Computed values

revTPSS run on GeBi2Ga2Te7 (P3m1) (remark: doubtful: the average over energy may be far from the value at the Fermi level itself, and can even change the other way) finished: electronic DOS in a window of about ±0.4 eV centered on the Fermi energy = 0.309 states/eV per atom
GGA-PBEsol run on ScBiO3 (Cc, #9) finished: formation energy = -2.5 eV per atom
GGA-PBE run on YScAl4N6 (Cm, #8), +1.5% (001) biaxial strain, out-of-plane dimension fixed finished: directional harmonic mean hole mass ⟨1/m_h*⟩⁻¹ = 0.476 m_e, E(ε) − E(0) = 6.373 meV atom⁻¹, half-trace of the in-plane stress tensor (compression negative) = 6.562 GPa
r2SCAN meta-GGA run on Sr2HfZrO6 (I4/m, #87), (001) biaxial strain, ε = +0.8% finished: directional harmonic mean hole mass ⟨1/m_h*⟩⁻¹ = 2.199 m_e, E(ε) − E(0) = 1.661 meV atom⁻¹, half-trace of the in-plane stress tensor (compression negative) = 2.384 GPa
GGA-PBEsol run on Na6SiWO8 (P2, #3) finished: volume = 12 A^3/atom
GGA-PBEsol run on Heusler VMn2Al (Fm-3m) (remark: doubtful) finished: volume = 12 A^3/atom
PBE+U run on Ba2Fe7Cd3O14 (C2/m, #12) finished: largest atomic spin magnetic moment = 4.270 μB
PBE+D4 run on B2 AuZn (Pm-3m, #221), +3% shear, axes [001] and [110] finished: electronic DOS in a window of about ±0.2 eV centered on the Fermi energy = 0.236 states/eV per atom, mean Fermi velocity ⟨v_F⟩ = 15.04 10⁵ m/s, E(ε) − E(0) = 3.010 meV atom⁻¹, stress in shear = 1.978 GPa
rVV10 run on L12 Ag3In, +3% strain applied along the [001] axis (remark: doubtful: the k-mesh, or the interpolation on it, may be too coarse) finished: volume = 19 A^3/atom; vs measured: unstrained Ag3In (Pm-3m): volume 17.79 Å³/atom (diffraction)
DFT-LDA run on NbMo (Cmmm, #65), -3% (001) biaxial strain, out-of-plane dimension fixed (remark: doubtful: differences from other cells or methods may come from unequal k-meshes, smearings or other settings; without LO-TO splitting) finished: maximum zone-center phonon frequency (no LO-TO splitting) = 286 cm-1
SCAN run on HfRu2IrO8 (Pmmm, #47) (remark: doubtful: it includes the strain energy of another functional's geometry) finished: formation energy = -1.7 eV per atom
GGA-PBE run on Ta3Hf4TiSi8 (Pmm2, #25) finished: unit-cell parameter a = 3.673 Å, b = 7.555 Å, c-axis lattice parameter = 9.713 Å, theoretical density = 9.423 g/cm³, average nearest-neighbor distance = 2.638 Å
GGA-PBE run on ZrTi2MoN4 (R3m), at 4.5 GPa finished: electronic DOS in a window of about ±0.2 eV centered on the Fermi energy = 0.454 states/eV per atom
GGA-PBE run on L12 Ni3Pt (Pm-3m) finished: volume = 12 A^3/atom
PBE0@PBE run on InGaN2 (Cm, #8), +3% strain applied along the [001] axis finished: calculated lowest direct band-gap energy E_dir = 2.081 eV; vs measured: In0.5Ga0.5N (alloy, wurtzite, P63mc): band gap 1.75 eV (film, 295 K, optical absorption)
PBE+D3(BJ) run on CuSbPCl (P3m1, #156), (0001) biaxial strain, ε = -1.5% finished: unit-cell parameter a = 3.666 Å, c-axis lattice parameter = 6.888 Å, theoretical density = 5.214 g/cm³, average nearest-neighbor distance = 2.528 Å, shortest bond length from Sb to its first coordination sphere = 2.622 Å, d_max from Sb to its first coordination shell = 2.865 Å
MACE-MPA-0+D3(BJ) (machine-learned potential) run on MgTiO3 (P4mm) finished: formation energy = -2.9 eV per atom; vs measured: MgTiO3 (R-3): formation enthalpy -1573.6 kJ/mol, or -3.2619 eV/atom
MACE-MPA-0+D3(BJ) (machine-learned potential) run on NaBH8O7 (P-1, #2), (001) biaxial strain, ε = -2% finished: volume = 8 A^3/atom; vs measured: unstrained NaBH8O7 (P-1): volume 8.69 Å³/atom (diffraction)
GGA-PBE run on B5N2As3 (Imm2, #44), under 16 GPa pressure finished: unit-cell parameter a = 3.002 Å, b = 14.94 Å, c-axis lattice parameter = 4.282 Å, theoretical density = 5.307 g/cm³, average nearest-neighbor distance = 1.717 Å, shortest bond length from B to its first coordination sphere = 1.549 Å
PBE+D3(BJ) run on PtSe2 (Pa-3) finished: volume = 19 A^3/atom; vs measured: PtSe2 (P-3m1): volume 20.18 Å³/atom (diffraction)
MS2 run on ScInGaN3 (P3m1) finished: m_e* = 0.13 m_e
GGA-PBE run on ZrTaGe2 (Pmmm, #47) finished: theoretical density = 9.553 g/cm³, average nearest-neighbor distance = 2.714 Å, unit-cell parameter a = 3.801 Å, b = 3.876 Å, c-axis lattice parameter = 4.926 Å, average of the 12 shortest interatomic distances from the Ge site = 2.986 Å
GGA-PBEsol run on beta-quartz SiO2, (0001) biaxial strain, ε = +2% finished: volume = 14 A^3/atom; vs measured: unstrained SiO2 (P6222): volume 13.23 Å³/atom (diffraction)
r2SCAN meta-GGA run on 312 MAX phase Ti3C2Ge finished: unit-cell parameter a = 3.093 Å, c-axis lattice parameter = 17.82 Å, theoretical density = 5.405 g/cm³, average nearest-neighbor distance = 2.217 Å; vs measured: a = 3.087 Å (powder, X-ray diffraction), density 5.55 g/cm³ (theoretical density from lattice parameters)
GGA-PBE run on Sb2CoFeO6 (R3) (remark: doubtful) finished: directional harmonic mean hole mass ⟨1/m_h*⟩⁻¹ = 1.575 m_e
r2SCAN meta-GGA run on TaTi2C2Si (P-6m2, #187) finished: unit-cell parameter a = 3.104 Å, c-axis lattice parameter = 17.66 Å, theoretical density = 7.412 g/cm³, average nearest-neighbor distance = 2.233 Å
PET-OMAD-S (machine-learned potential) run on ZrMoSiGe (P4/mmm, #123) finished: bulk modulus B_0 = 153 GPa
rev-vdW-DF2 run on Sn2SiS4 (P21/c), +4.5% uniaxial strain along [010], other dimensions held finished: directional harmonic mean hole mass ⟨1/m_h*⟩⁻¹ = 1.818 m_e, E(ε) − E(0) = 4.178 meV atom⁻¹, tension-positive uniaxial stress = 1.232 GPa
GW (G₀W₀@PBE) run on CdCl2-type MgCl2, +2.4% (0001) biaxial strain, out-of-plane dimension fixed finished: calculated lowest direct band-gap energy E_dir = 7.856 eV; vs measured: unstrained MgCl2 (R-3m): band gap 7.5 eV (estimated from Cl K X-ray emission and absorption spectra)
HSE06 hybrid DFT run on KLaTi2O6 (Amm2, #38) finished: calculated lowest direct band-gap energy E_dir = 3.987 eV
r2SCAN+rVV10 run on W2SeTe3 (P3m1, #156) finished: volume = 24 A^3/atom
PET-OMat-S (machine-learned potential) run on W2TeS6O3 (Cmmm, #65) finished: Hill shear modulus = 43.91 GPa, Young's modulus E in the Hill approximation = 109.5 GPa, Poisson's ratio ν_H in the Hill approximation = 0.247, polycrystalline longitudinal elastic wave velocity v_l = 5.477 km/s, S-wave velocity of the polycrystalline material = 3.177 km/s, elastic-constant Debye temperature T_D = 367.0 K